Li3Co2SbO6 (Fddd) / r²SCAN+U / magnetization M: 0.00 μ_B/atom
rubidium cadmium chloride (RbCdCl3) (Pnma, orthorhombic) / HSE06 / calculated Eg (direct): 5.24 eV
LiZrSe2 (P-3m1) / r²SCAN / magnetization M: 0.00 μ_B/atom
HgIBr (Pmmn, orthorhombic) / r²SCAN+D3 / average volume per atom: 36.8 A^3/atom
potassium silver fluoride (KAgF4) (I4/mcm, tetragonal) / r²SCAN / density: 3.76 g/cm³ / energy relative to competing phases: -82 meV per atom / cohesive energy (E_coh): 3.13 eV/atom; vs expt.: density 3.81 g/cm³ (KBrF4 type, powder, X-ray density)
yttrium rhodium germanide (YRhGe2) (Immm, orthorhombic) / PBE / formation energy: -0.85 eV/atom
CaMgGe (Pnma) / r²SCAN / formation energy: -0.66 eV/atom
Mn3NiZnGa (P3m1) / PBE / average volume per atom: 13.2 A^3/atom
lithium yttrium oxide (LiYO2) (P21/c, monoclinic) / PBEsol / magnetization M: 0.00 μ_B/atom
double perovskite Sr2MgOsO6 / r²SCAN / energy release (−ΔE) on reactive uptake of CO2: 1.26 eV per molecule / first-step gravimetric CO2 capacity: 18.1 %
Gd4Mg3Ag9 (Pm-3m) / PBE / average volume per atom: 21.9 A^3/atom
BiMnO3 (Cc) / r²SCAN+U+rVV10 / average volume per atom: 12.2 A^3/atom
CeIr4B4 (P42/n) / PBE / average volume per atom: 13.1 A^3/atom
zirconium copper zinc phosphide (ZrCu2Zn3P4) (P2/m, monoclinic) / HSE06 / calculated Eg: 0.00 eV
potassium nickel beryllium arsenide (KNi4Be2As2) (P4/mmm, tetragonal) / PBEsol / logarithmically averaged phonon energy ħω_log: 15.7 meV / twice the first moment of the Eliashberg function α²F(ω): 129 meV²
Ni2Ta6C3S6 (P-3m1, trigonal) / r²SCAN+rVV10 / max. atomic moment: 0.84 Bohr magnetons / saturation magnetization: 0.00 T / abs(P(EF)): 0.0 % / energetic preference for ferromagnetism over the lowest-lying alternative ordering: -6 meV per magnetic atom
EuAc3O4Se2 (P3m1, trigonal), U: 5, valence: 3 / r²SCAN+U, with Eu³⁺ and U = 5 eV / energy position of the topmost occupied 4f state from r²SCAN+U: -5.2 eV / r2SCAN+U energy of the lowest unoccupied 4f state: 0.5 eV
barium calcium titanium oxide (BaCaTi2O5) (P4/mmm, tetragonal) / r²SCAN+U / average volume per atom: 12.9 A^3/atom
NaHgSb (P63/mmc) / r²SCAN / average volume per atom: 29.3 A^3/atom
NiMnCl4 (Fdd2) / r²SCAN / calculated Eg: 1.28 eV
VCoB3 (Cmcm) / PBE / density: 6.04 g/cm³ / cohesive energy (E_coh): 6.45 eV/atom / D(EF): 0.36 per eV per atom
LaPtO3 (P21/c) / r²SCAN / bulk elastic modulus: 153 GPa
thallium vanadium selenide (Tl3VSe4) (I-43m, cubic) / r²SCAN / density: 6.79 g/cm³ / energy relative to competing phases: -64 meV per atom / cohesive energy (E_coh): 3.29 eV/atom
cobalt fluoride (CoF3) (C2/c, monoclinic), transition: Néel / PBE+U fit to orders, Monte Carlo / Néel temperature from energy mapping: 484 K; vs expt.: CoF3 (R-3c): Néel temperature 460 K (Mössbauer spectroscopy)
lithium beryllium boride (LiBeB) (P21/m, monoclinic) / PBE / average volume per atom: 10.4 A^3/atom
yttrium cadmium telluride (Y2CdTe4) (Pnma, orthorhombic) / r²SCAN+rVV10 / magnetization M: 0.00 μ_B/atom
GdHBr (R-3m, rhombohedral) / r²SCAN+rVV10 / density: 6.33 g/cm³ / energy relative to competing phases: -49 meV per atom / cohesive energy (E_coh): 4.12 eV/atom / D(EF): 0.11 per eV per atom
Ni9ZnAs2 (I4/mmm) / r²SCAN / density: 9.23 g/cm³ / energy relative to competing phases: 63 meV per atom / cohesive energy (E_coh): 4.20 eV/atom / D(EF): 0.60 per eV per atom
ordered Ba0.5Ca0.5ZrO3 (R3, rhombohedral) / r²SCAN / density: 5.36 g/cm³ / energy relative to competing phases: 42 meV per atom / cohesive energy (E_coh): 6.81 eV/atom
infinite-layer SrFeO2 / r²SCAN / average volume per atom: 13.7 A^3/atom; vs expt.: volume 13.84 Å³/atom (diffraction)
cadmium chromium oxide (CdCr2O5) (C2/c, monoclinic) / PBE / average volume per atom: 12.0 A^3/atom
SrSmIr intermetallic (Pbcm, orthorhombic) / r²SCAN / density: 8.07 g/cm³ / energy relative to competing phases: -2 meV per atom / D(EF): 0.31 per eV per atom